| Crystal | Space group | System | expt. | Theory | Remark | Result |
|---|---|---|---|---|---|---|
| RuMo5Ge2 | #115 | - | - | PBEsol | - | bulk modulus 259 GPa |
| PtCuGaZn | F-43m | - | - | mBEEF | - | energy of formation -0.42 eV/atom |
| Mg9Te2SeC9 | #189 | - | - | rSCAN | - | theoretical smallest direct gap 0.301 eV |
| Ga2NiHf6 | #189 | - | - | PBEsol | - | volume 18.8 Å³/atom |
| Cu7Co | #187 | - | - | SevenNet-l3i5 (machine-learned potential) | - | elastic constant C44 47.90 GPa; Poisson's ratio (Hill average) 0.371; longitudinal speed of sound in a polycrystal 5.349 km/s; transverse speed of sound in a polycrystal 2.418 km/s; elastic Debye temperature 357.0 K |
| GaPt2Mg | #225 | - | - | r2SCAN | - | theoretical band gap 0.00 eV |
| Rh4CoBaP2 | #71 | - | - | HSE06 | - | theoretical band gap 0.00 eV |
| SrLaZn2Si2 | C2/c | - | - | PET-OMat-S (machine-learned potential) | - | volume 23.3 Å³/atom |
| Fe3Cu5 | P2/m | at 8 GPa | - | PBEsol | doubtful | density of states within about 0.4 eV of the Fermi level 0.861 states/eV per atom; largest spin moment on one atom 2.527 μB |
| 87R-SiC | R3m | +1.6% biaxial strain in the (0001) plane | - | HSE06 | - | strain normal to the (0001) plane -0.309 % |
| In4GaAsSb4 | #160 | - | - | OFR2 | - | density of states within about 0.2 eV of the Fermi level 0.069 states/eV per atom |
| PtCo3 | #139 | under uniaxial strain of -3% in the [001] direction | - | PBEsol+DMFT | - | theoretical band gap 0.00 eV |
| germanium disulfide | #152 | - | - | WC | - | mean electron mass 0.51 m_e |
| ZnTi2O | #63 | - | - | N12 | doubtful: it includes the strain energy of another functional's geometry | energy of formation -1.36 eV/atom |
| C2Br3N | #36 | under 3 GPa pressure | - | G0W0+BSE | - | binding energy of the lowest direct exciton 1.209 eV; energy of the lowest bright exciton 4.704 eV; refractive index at 589 nm with excitons 1.857 |
| Pd8Al | I4/mmm | at 1.5 GPa | - | r2SCAN | - | lattice constant a 8.257 Å; lattice constant c 3.865 Å; density 11.07 g/cm³; mean distance to the nearest neighbour 2.711 Å; shortest distance from Pd to its first shell of neighbours 2.698 Å; longest distance from Pd to its first shell of neighbours 2.812 Å |
| cubic Laves phase Co2Y | - | (111)-plane biaxial strain: -0.8% | - | PBEsol+DMFT | - | largest lasting moment of a d shell in the paramagnet 0.337 μB; largest instantaneous moment of a d shell 1.482 μB; mass enhancement of the quasiparticles 1.611 |
| HfMo5 | Cmmm | - | - | WC | - | density of states within about 0.2 eV of the Fermi level 0.475 states/eV per atom |
| Sn2Hg2Sr3 | #71 | in the unit cell of Sr3Zn2Sn2 | - | AM05 | - | density of states within about 0.2 eV of the Fermi level 0.464 states/eV per atom |
| PtSnMoS6 | #156 | - | - | r2SCAN+rVV10 | - | theoretical band gap 0.00 eV |
| Li6PO5Cl | F-43m | - | - | SevenNet-0 (machine-learned potential) | - | energy of formation -2.21 eV/atom |
| NiPd2CuFe4 | #123 | - | - | PBEsol+SOC | - | net moment 1.53 μB/atom |
| ZnNa2Br4 | #65 | (001)-plane biaxial strain: +1% | unstrained ZnNa2Br4 (Pnma): volume 29.81 Å³/atom (diffraction) | r2SCAN | - | volume 28.2 Å³/atom |
| SrSiVSbO8 | P3 | - | - | PET-OMat-S (machine-learned potential) | - | elastic constant C44 35.63 GPa; Poisson's ratio (Hill average) 0.251; longitudinal speed of sound in a polycrystal 4.365 km/s; transverse speed of sound in a polycrystal 2.516 km/s; elastic Debye temperature 347.4 K |
| CoRuW2 | #123 | - | - | PET-OMat-S (machine-learned potential) | - | volume 14.1 Å³/atom |
| Y2LaB6 | #166 | (0001)-plane biaxial strain: +1% | - | r2SCAN | - | density of states within about 0.2 eV of the Fermi level 0.417 states/eV per atom; energy relative to the unstrained cell 1.035 meV/atom; mean in-plane stress, positive in tension 1.461 GPa |
| Pt3Cu2IrMo2 | #25 | - | - | PBEsol | - | energy of formation -0.12 eV/atom |
| B7N2P3As2 | #160 | - | - | PET-OMAD-S (machine-learned potential) | - | lowest optical phonon at the zone centre (negative if imaginary) 93.72 cm⁻¹ |
| SrB2PbO6 | #148 | +3% (0001) biaxial strain, out-of-plane dimension fixed | - | r2SCANh | - | theoretical smallest direct gap 3.707 eV |
| Al4Cu2AgIr | #156 | under uniaxial strain of -0.8% in the [0001] direction | - | MN12-L | - | theoretical band gap 0.00 eV |
| V3B2 | #127 | (001)-plane biaxial strain: +1.6% | - | M06-SX | - | density of states within about 0.2 eV of the Fermi level 0.205 states/eV per atom |
| CdAg3KC6N6 | #149 | (0001)-plane biaxial strain: +1.5% | - | r2SCAN | - | theoretical smallest direct gap 2.756 eV |